Computed values

Compound; Symmetry; Theory; Volume per atom [Å3/atom]; experiment
Gd4GaSbS9; Aea2; r2SCANh; 23; volume = 22.16 Å³/atom (293 K, diffraction)